DFT results

According to AM05, YZrPt in P4/nmm has an enthalpy of formation of -0.8 eV per atom.

Measurements on unstrained BiFeO3 (R3c) find a volume of 12.36 Å³/atom (296 K, diffraction). According to DFT (r2SCAN), rhombohedral BiFeO3 in R3c (+1% biaxial strain in the (10-10) plane) has a cell volume per atom of 13 Å³/atom.

At the MS-PBEl level, AgBSiO₄ in I4̄ shows a calculated electronic band gap of 2.8 eV.

At the DFT-PBEsol level, ordered BeS₀.₅Te₀.₅ in I4̄2d (+3.6% biaxial strain parallel to (001), zero out-of-plane strain) (remark: without LO-TO splitting) shows a top zone-centre optical mode of 547 1/cm.

According to DFT (r2SCAN), CaLiP in P63/mmc (remark: without LO-TO splitting) has a top zone-centre optical mode of 465 1/cm.

At the DFT-PBEsol level, Rb₂AuH in R3̄m shows a C13 of 8.58 GPa, a C33 of 21.27 GPa, a C44 of 9.43 GPa, a Poisson's ratio (Voigt–Reuss–Hill average) of 0.280, an isotropic aggregate VP of 1.979 km s⁻¹ and a polycrystalline shear wave velocity of 1.095 km s⁻¹.

According to hybrid DFT (HSE06), Pt₂P₃N in P2₁ (-4.5% axial strain along [010] at fixed cross-section) has a calculated Eg^dir of 1.429 eV.

At the HSE03 level, FrRb₃TeSe in I2₁2₁2₁ shows an alloy formation enthalpy from the P4̄m2 parent compounds FrRb₃Te₂ and FrRb₃Se₂ of 5.940 meV per atom.

According to DFT-PBEsol, Na₂CdSnSe₄ in I4̄ (remark: without LO-TO splitting) has a top zone-centre optical mode of 232 1/cm.

At the CAM-B3LYP level, MgCdZn₂Se₄ in I4̄2m shows a bulk elastic modulus of 58 GPa.

According to PET-MAD-S 1.6 (machine-learned potential), Zr₃Ti₆CN₂ in C2/m (+0.8% equibiaxial strain in (001)) has a lowest ω_opt(Γ) (< 0 if imaginary) of 132.5 1/cm.

At the DFT-PBEsol level, InGa₃N₂As₂ in P3m1 shows a Voigt–Reuss–Hill shear modulus of 31.68 GPa, a Hill-averaged Young's modulus of 84.73 GPa, a C11 of 122.3 GPa, a C12 of 57.07 GPa, a C13 of 64.91 GPa and a C33 of 177.0 GPa.